DFT results

Ba2SrPbO (P4/mmm, #123), +2.4% (001) biaxial strain
functional: PET-MAD-S 1.6 (machine-learned potential)
cell volume per atom: 32.2 Å3/atom

LaAgSb2 (P4/nmm, #129), +1.2% (100) biaxial strain
functional: PET-OMAD-S (machine-learned potential)
cell volume per atom: 25.8 Å3/atom

CoNi3Si4 (Pm, #6), +3% (010) biaxial strain
functional: GFN1-xTB (tight binding)
cell volume per atom: 13.5 Å3/atom

rock-salt VN (Fm-3m)
functional: PET-OMat-S (machine-learned potential)
cell volume per atom: 8.8 Å3/atom
experiment: volume = 8.82 Å³/atom (293 K, diffraction)

AuInCo4Se8 (F-43m, #216)
functional: MACE-MPA-0 (machine-learned potential)
cell volume per atom: 20.1 Å3/atom

ordered Si0.5Ge0.5 (Imm2, #44)
functional: GFN1-xTB (tight binding)
cell volume per atom: 23.1 Å3/atom

Ti2CuAl3 (Cm), -1.5% biaxial strain in the (010) plane
functional: DFT-r2SCAN
cell volume per atom: 14.9 Å3/atom

Ru2GeSi (P4/mmm)
functional: DFT-PBE
cell volume per atom: 13.4 Å3/atom

ordered AlP0.5As0.5 (Ima2, #46)
functional: RPBE
cell volume per atom: 22.7 Å3/atom

ordered Sr0.5Ca0.5Zr0.5Ti0.5O3 (F-43m, #216)
functional: MACE-MPA-0 (machine-learned potential)
cell volume per atom: 13.2 Å3/atom

Pb2SbBr (P3m1, #156)
functional: PET-MAD-S 1.6 (machine-learned potential)
cell volume per atom: 38.6 Å3/atom

Cd2Hg2SeSTe2 (Pmm2), -1.5% biaxial strain in the (010) plane
functional: DFT-PBEsol
cell volume per atom: 29.9 Å3/atom

MoRu2Al (Fm-3m, #225)
functional: DFT-PBEsol
cell volume per atom: 13.9 Å3/atom

copper indium disulfide (P63/mmc, #194)
functional: DFT-PBE
cell volume per atom: 23.5 Å3/atom
experiment: CuInS2 (I-42d): volume = 21.04 Å³/atom (diffraction)

HfZr (Cmmm)
functional: PET-OMAD-S (machine-learned potential)
cell volume per atom: 21.7 Å3/atom

SnSi2O6 (C2, #5)
functional: DFT-PBEsol
cell volume per atom: 14.1 Å3/atom

kotoite (Mg3B2O6), -4.5% (010) biaxial strain
functional: DFT-PBEsol
cell volume per atom: 8.7 Å3/atom
experiment: unstrained Mg3B2O6 (Pnnm): volume = 9.29 Å³/atom (diffraction)

Cu6STeCl2 (C2, #5)
functional: PET-OMat-S (machine-learned potential)
cell volume per atom: 18.4 Å3/atom

Ga3P2As (P3m1, #156)
functional: DFT-PBEsol
cell volume per atom: 20.9 Å3/atom

KInCu2O4 (Amm2)
functional: SevenNet-0 (machine-learned potential)
cell volume per atom: 13.5 Å3/atom

MnNi3O4 (P2/m, #10), +2% (001) biaxial strain
functional: DFT-PBEsol
cell volume per atom: 9.3 Å3/atom

Fe2CoNiB4 (Pm, #6), -0.5% (100) biaxial strain
functional: DFT-PBEsol
cell volume per atom: 7.6 Å3/atom

sphalerite-type cadmium(II) selenide
functional: DFT-r2SCAN
cell volume per atom: 28.8 Å3/atom
experiment: CdSe (P63mc): volume = 28.05 Å³/atom (diffraction)

InYSc2N4 (Pmm2, #25)
functional: PET-OMAD-S (machine-learned potential)
cell volume per atom: 14.4 Å3/atom

cubic double perovskite Ba2ZnReO6
functional: DFT-PBE
cell volume per atom: 13.7 Å3/atom

Ag2Cu2Al (R3m, #160), under uniaxial strain of +3.6% in the [0001] direction
functional: BLYP
cell volume per atom: 16.3 Å3/atom

CaCuP (P63/mmc, #194)
functional: SevenNet-l3i5 (machine-learned potential)
cell volume per atom: 18.6 Å3/atom

ordered In0.4Ga0.2Al0.4N (R3m, #160)
functional: PET-OMat-S (machine-learned potential)
cell volume per atom: 12.9 Å3/atom

ZnGeN2 (P3m1)
functional: PET-OMAD-S+D3(BJ) (machine-learned potential)
cell volume per atom: 11.3 Å3/atom
experiment: ZnGeN2 (Pna21): volume = 11.40 Å³/atom (diffraction)

ordered CuIn0.5Ga0.5O2 (P-3m1, #164)
functional: MACE-MPA-0 (machine-learned potential)
cell volume per atom: 12.9 Å3/atom

Fe2Co2Ni (C2/m, #12), at 2.5 GPa
functional: SevenNet-0 (machine-learned potential)
cell volume per atom: 10.8 Å3/atom

zinc-blende niobium mononitride (F-43m, #216)
functional: DFT-r2SCAN
cell volume per atom: 13.4 Å3/atom
experiment: NbN (Fm-3m): volume = 10.52 Å³/atom (diffraction)